First-principles data

Within PBEsol, the (11-20) surface of geikielite (MgTiO3) in R-3 (5.1 Å film) is found to have a calculated E_g^dir of 3.146 eV. When bulk MgTiO3 (geikielite, R-3) is measured, the band gap is 3.7 eV.
Within PBE, Ag2GeS3 in Cmc21 is found to have a calculated E_g^dir of 0.632 eV. In the lab, it shows a smallest direct gap of 2.13 eV (powder, UV-vis diffuse reflectance).
Within LDA, PtHfS2Se2 in Pm is found to have a calculated E_g^dir of 0.635 eV.
Within PBEsol, a slab cut parallel to the (11-20) plane of CdHgSe2 (about 9 Å thick) is found to have a calculated E_g^dir of 1.022 eV.
The (010) facet of ZnCdO2 in Pmc21 (12.1 Å film) was studied in HSE06@PBE, where its calculated E_g^dir equals 1.647 eV.
Within HSE06+D3(BJ)-ATM, the (010) facet of Zn3Mg2Te5 in R3m (6.6 Å film) is found to have a calculated E_g^dir of 2.880 eV.
Within PBEsol, a freestanding sheet of MoWS2Se2 in Cm (1 layer) is found to have a calculated E_g^dir of 1.747 eV. Measurements on MoWS2Se2 (alloy, P63/mmc) find an optical gap of 1.74 eV (nanostructure, UV-Vis absorbance).
Within PBE, the (11-20) surface of Tl2CO in P3m1 (3.8 Å film) (remark: doubtful: the gap is so narrow that the bands may be crossed or inverted) is found to have a calculated E_g^dir of 0.557 eV.
calcium nitride hydride in P-3m1 was studied in LDA, where its calculated E_g^dir equals 1.756 eV.
Within PBE0@PBE, the (010) facet of Al3GaAs3Sb in Cm (6.1 Å film) (remark: doubtful: the step to a band edge, which was taken from another method's bands, may not hold here) is found to have a calculated E_g^dir of 1.484 eV.
The (10-10) surface of wurtzite InSb in P63mc (4.0 Å film) was studied in PBE, where its calculated E_g^dir equals 1.334 eV. In experiments on bulk InSb (ZnS type, F-43m), the band gap is 0.17 eV (298 K).
Within PBE, the (100) facet of Al2SeS in Pmn21 (7.5 Å film) is found to have a calculated E_g^dir of 1.357 eV.
Within HSE06@PBE, a freestanding sheet of SnSSe in Pm (1 layer) is found to have a calculated E_g^dir of 1.643 eV.
Within PBE0@PBE, the (010) facet of Zn2Cd2Se3Te in Cm (6.3 Å film) is found to have a calculated E_g^dir of 3.351 eV.
ReVS3Te in Pmn21 was studied in SCAN, where its calculated E_g^dir equals 0.808 eV.
Within HSE06@PBE, a freestanding sheet of Bi2Sb2Se3Te3 in Cm (2 layers) is found to have a calculated E_g^dir of 0.757 eV.
Within HSE06@PBE, zinc-blende SiGe is found to have a calculated E_g^dir of 2.491 eV.
Within RPBE+D3(BJ), the (001) surface of CsAgCl2 in Cmcm (11.6 Å film) is found to have a calculated E_g^dir of 2.841 eV.
A slab cut parallel to the (0001) plane of cadmium metastannate (about 15 Å thick (on the ordered crystal's own axes)) was studied in WC, where its calculated E_g^dir equals 1.518 eV.
Within PBEsol, a slab cut parallel to the (110) plane of boron phosphide (about 10 Å thick, with N for the outermost P) is found to have a calculated E_g^dir of 0.646 eV.
Within HSE06@PBE, the (11-20) surface of MgZnO2 in P3m1 (6.6 Å film) is found to have a calculated E_g^dir of 3.782 eV. When MgZnO2 (alloy, P63mc) is measured, the band gap is 4.5 eV (film).
A freestanding sheet of gallium(II) sulfide in P63mc (2 layers) was studied in PBE+D3(BJ), where its calculated E_g^dir equals 2.180 eV. As measured, bulk GaS (P63/mmc) has a smallest direct gap of 2.92 eV (modulated reflectance at room temperature).
The (110) surface of gamma-CuI in F-43m (4.2 Å film) was studied in HSE06+D3(BJ), where its calculated E_g^dir equals 3.283 eV. Experiment gives bulk CuI (sphalerite, F-43m) a band gap of 2.95 eV (298 K, direct).
The (110) facet of NbNO in I41md (5.6 Å film) was studied in GLLB-SC, where its calculated E_g^dir equals 3.607 eV. Measurements on NbNO (P21/c) find an optical gap of 2.1 eV (at an unstated temperature, on a film).